Computed values

[rigid-ion Morse (force field)] monoclinic Zn4SiGeO8 in C2/m (remark: without LO-TO splitting): highest zone-center phonon = 886 cm-1
[MACE-MPA-0 (machine-learned potential)] monoclinic MoIr3Pt2 in C2/m (remark: without LO-TO splitting): highest zone-center phonon = 171 cm-1
[SevenNet-l3i5 (machine-learned potential)] tetragonal Sr4Sb2O in I4mm (remark: without LO-TO splitting): highest zone-center phonon = 294 cm-1
[SevenNet-l3i5 (machine-learned potential)] cubic YbSe in Pm-3m, on the lattice of PuSe (remark: without LO-TO splitting): highest zone-center phonon = 84 cm-1
[r2SCAN] tetragonal Pt2Cu3 in I4/mmm (remark: without LO-TO splitting): highest zone-center phonon = 241 cm-1
[PET-MAD-S 1.6+D3(BJ) (machine-learned potential)] rhombohedral BaPbF6 in R-3 (remark: without LO-TO splitting): highest zone-center phonon = 517 cm-1
[PET-MAD-S 1.6 (machine-learned potential)] In3Ga2As3Sb2 in I-4m2 (remark: without LO-TO splitting): highest zone-center phonon = 246 cm-1
[PBEsol] cubic IrGe2 in Fm-3m (remark: without LO-TO splitting): highest zone-center phonon = 184 cm-1
[MACE-MPA-0 (machine-learned potential)] monoclinic CoPtPd2Si4 in Pm (remark: without LO-TO splitting): highest zone-center phonon = 377 cm-1
[MACE-MPA-0 (machine-learned potential)] monoclinic Pt2GaSi in P21/m (remark: without LO-TO splitting): highest zone-center phonon = 340 cm-1
[PBEsol] cubic Cu3SO4F in P-43m (remark: without LO-TO splitting): highest zone-center phonon = 975 cm-1
[SevenNet-l3i5+D3(BJ) (machine-learned potential)] orthorhombic K3SbO4 in Imm2 (remark: without LO-TO splitting): highest zone-center phonon = 748 cm-1
[PET-OMat-S (machine-learned potential)] trigonal Co5Pd4Ni in P3m1 (remark: without LO-TO splitting): highest zone-center phonon = 286 cm-1
[PBEsol] tetragonal In5P2As3 in I-4m2 (remark: without LO-TO splitting): highest zone-center phonon = 308 cm-1
[r2SCAN] WFe2Ni in P4/mmm (remark: without LO-TO splitting): highest zone-center phonon = 278 cm-1
[MACE-MPA-0 (machine-learned potential)] orthorhombic Zr3TiSe8 in Cmmm (remark: without LO-TO splitting): highest zone-center phonon = 208 cm-1
[SevenNet-l3i5 (machine-learned potential)] tetragonal CrRh4CoAl2 in P4/mmm (remark: without LO-TO splitting): highest zone-center phonon = 342 cm-1
[PBEsol] tetragonal SrPdAl3 in I4mm (remark: without LO-TO splitting): highest zone-center phonon = 311 cm-1
[PBEsol] PuCo3C in Pm-3m (remark: without LO-TO splitting): highest zone-center phonon = 497 cm-1
[PET-OMat-S (machine-learned potential)] tetragonal SrPt3B in P4mm (remark: without LO-TO splitting): highest zone-center phonon = 548 cm-1
[MACE-MPA-0+D3(BJ) (machine-learned potential)] tetragonal CsMg4SbBi2 in P4/mmm (remark: without LO-TO splitting): highest zone-center phonon = 247 cm-1
[PET-OMat-S (machine-learned potential)] trigonal Pb2CdBeS4 in P3m1 (remark: without LO-TO splitting): highest zone-center phonon = 508 cm-1
[PBEsol] tetragonal CaC2 in I4/mmm, -1.2% biaxial strain in the (110) plane (remark: without LO-TO splitting): highest zone-center phonon = 1874 cm-1 [experiment: unstrained CaC2 (I4/mmm): highest zone-centre phonon 1860 cm⁻¹ (powder)]
[EAM (force field)] orthorhombic FeCoPtNi in Pmmm (remark: without LO-TO splitting): highest zone-center phonon = 278 cm-1